DFT results

Q: What does PBEsol+DMFT at 600 K with U = 8 eV and a fixed double counting, paramagnetic give for Ni5Rb2Se5 in I4/m, #87 (u: 8.0, double counting: fixed, kelvin: 600)?
A: The DMFT gap in the paramagnetic phase is 0.0 eV, the mass enhancement m*/m from DFT+DMFT is 1.6, the Sommerfeld coefficient γ per formula unit from DMFT is 46.4 mJ/(mol K²), the maximum single-axis long-lived local moment of the paramagnetic phase from DMFT is 0.2 μ_B and the largest instantaneous local magnetic moment along one axis from DMFT is 1.07 μ_B.

Task: estimate the PBEsol+DMFT at 600 K, paramagnetic result for rhombohedral CuLaO3 (double counting: following, kelvin: 600).
Answer: DMFT gap in the paramagnetic phase 0.0 eV, mass enhancement m*/m from DFT+DMFT 1.3, Sommerfeld coefficient γ per formula unit from DMFT 3.6 mJ/(mol K²), maximum single-axis long-lived local moment of the paramagnetic phase from DMFT 0.1 μ_B and largest instantaneous local magnetic moment along one axis from DMFT 0.94 μ_B

Q: What does PBEsol+DMFT at 600 K with a fixed double counting, paramagnetic give for NiSeS in P2/m (double counting: fixed, kelvin: 600)?
A: The DMFT gap in the paramagnetic phase is 0.0 eV, the mass enhancement m*/m from DFT+DMFT is 2.0, the Sommerfeld coefficient γ per formula unit from DMFT is 11.5 mJ/(mol K²), the maximum single-axis long-lived local moment of the paramagnetic phase from DMFT is 0.5 μ_B and the largest instantaneous local magnetic moment along one axis from DMFT is 1.12 μ_B.

Task: estimate the PBEsol+DMFT at 600 K with a fixed double counting, paramagnetic result for Fe2H3Y in R-3m, #166 (double counting: fixed, kelvin: 600).
Answer: DMFT gap in the paramagnetic phase 0.0 eV, maximum single-axis long-lived local moment of the paramagnetic phase from DMFT 2.8 μ_B and largest instantaneous local magnetic moment along one axis from DMFT 2.94 μ_B

Task: estimate the PBEsol+DMFT at 600 K with a fixed double counting, paramagnetic result for Co3Ni2Y in P6/mmm, #191 (double counting: fixed, kelvin: 600).
Answer: DMFT gap in the paramagnetic phase 0.0 eV, mass enhancement m*/m from DFT+DMFT 2.1, Sommerfeld coefficient γ per formula unit from DMFT 78.5 mJ/(mol K²), maximum single-axis long-lived local moment of the paramagnetic phase from DMFT 0.7 μ_B and largest instantaneous local magnetic moment along one axis from DMFT 1.59 μ_B

Q: What does PBEsol+DMFT at 600 K with a fixed double counting, paramagnetic give for LiMg3Mn2Te6 in P1 (double counting: fixed, kelvin: 600)?
A: The DMFT gap in the paramagnetic phase is 0.0 eV, the maximum single-axis long-lived local moment of the paramagnetic phase from DMFT is 4.3 μ_B and the largest instantaneous local magnetic moment along one axis from DMFT is 4.41 μ_B.

Task: estimate the PBEsol+DMFT at 600 K with a fixed double counting, paramagnetic result for Fe2P-type Mn2P in P-62m (double counting: fixed, kelvin: 600).
Answer: DMFT gap in the paramagnetic phase 0.0 eV, maximum single-axis long-lived local moment of the paramagnetic phase from DMFT 3.0 μ_B and largest instantaneous local magnetic moment along one axis from DMFT 3.25 μ_B
As measured, Mn2P (P-62m) has a band gap of 0 eV (a metal, no gap).

Task: estimate the PBEsol+DMFT at 600 K, paramagnetic result for MnTi2O4 in Fd-3m (double counting: following, kelvin: 600).
Answer: DMFT gap in the paramagnetic phase 0.0 eV, maximum single-axis long-lived local moment of the paramagnetic phase from DMFT 4.8 μ_B and largest instantaneous local magnetic moment along one axis from DMFT 4.80 μ_B